crystal	symmetry	measured	theory	r2SCAN+SOC band gap [eV]
triclinic C14H14F3NO2	P-1	-	r²SCAN with spin–orbit coupling	4.54
monoclinic Pb2ZrTiO6 (PZT 50/50)	Cc	-	r²SCAN with spin–orbit coupling	2.96
hexagonal Li10AuN3 (lithium gold nitride)	P-6m2	-	r²SCAN with spin–orbit coupling	0.38
monoclinic KCuTiS3 (potassium copper titanium sulfide)	P2_1/m	-	r²SCAN with spin–orbit coupling	0.28
K2ZrAs2	Ibam	-	r²SCAN with spin–orbit coupling	0.95
RbKTiO3	P21/m	-	r²SCAN with spin–orbit coupling	4.06
tetragonal AlVO4 (aluminium vanadate)	I-4	-	r²SCAN with spin–orbit coupling	3.82
tetragonal FrRbHgF4 (francium rubidium mercury fluoride)	I4mm	-	r²SCAN with spin–orbit coupling	2.38
triclinic C3H7NO	P-1	-	r²SCAN with spin–orbit coupling	4.69
C5H8O7P2S2	C2/c	-	r²SCAN with spin–orbit coupling	3.41
monoclinic Sr2(OH)2IBr	Cm	-	r²SCAN with spin–orbit coupling	4.47
KNa2Mg2H7	I4/mmm	-	r²SCAN with spin–orbit coupling	3.96
monoclinic LiTlSnSe2 (lithium thallium tin selenide)	C2/m	-	r²SCAN with spin–orbit coupling	0.68
triclinic Fr2Bi2O5 (francium bismuth oxide)	P1	-	r²SCAN with spin–orbit coupling	2.23
hexagonal KGaSi (potassium gallium silicide)	P-6m2	-	r²SCAN with spin–orbit coupling	0.28
tetragonal MgZn3S4 (magnesium zinc sulfide)	I-42m	Zn0.75Mg0.25S (alloy, P63mc): band gap 3.95 eV (film, 300 K, optical transmission)	r²SCAN with spin–orbit coupling	2.98